Calculated properties

## zinc blende gallium mononitride [F-43m, cubic]
r2SCAN+D3(BJ) results
energy of formation: -0.65 eV/atom
lab value: GaN (P63mc): formation enthalpy -160 kJ/mol (298 K, thermochemical tables)